When BaSe2 (C2/c) is measured, a = 9.82, b = 4.929, c = 9.335 Å (powder, Guinier X-ray diffraction, on the paper's own axes) and the density is 4.94 g/cm³ (ThC2 type, X-ray diffraction). Within DFT-r2SCAN, barium diselenide [C2/c, monoclinic] is found to have a cell length a of 9.817 Å, a b-axis lattice constant of 4.971 Å, a unit cell dimension c of 9.398 Å, a density ρ of 4.846 g/cm3, a nearest-neighbor distance averaged over all atoms of 2.708 Å and a cell angle beta (conventional cell) of 118.1 °. Within PBE+D3(BJ), a Bi substitutional on Mo (BiMo) in MoSe4W [P-1, triclinic] (1 in 4) is found to have a cell length a of 3.370 Å, a b-axis lattice constant of 5.865 Å, a unit cell dimension c of 13.06 Å, a mean distance between the dopant and its 6 nearest neighbours of 2.758 Å and a change in cell volume per atom of 5.067 %.